DFT results

intermetallic NiCuAl2 [P4/mmm, #123], cell parameters taken from NiPtAl2 / BEEF-vdW (remark: without LO-TO splitting) / ω_max(Γ): 302 cm^-1
Ba2LaRuO6 (barium lanthanum ruthenium oxide) [P-1, #2], under 4 GPa pressure / r2SCAN+D3(BJ)-ATM (remark: not the ground state) / largest local spin magnetic moment μ_spin: 1.798 μB [expt.: Ba2LaRuO6 (P-1) at ambient pressure: ordered moment = 1.96 μB (powder, for Ru, neutron diffraction)]
InSiTe3 [P-31m, #162] / LDA / mean atomic volume: 30 Å^3/atom
intermetallic Hf3Rh2Cu [P4/mmm, #123], cell parameters taken from Hf3Co2Cu / r²SCAN / lowest zone-centre optic mode frequency (negative when imaginary): 70.49 cm^-1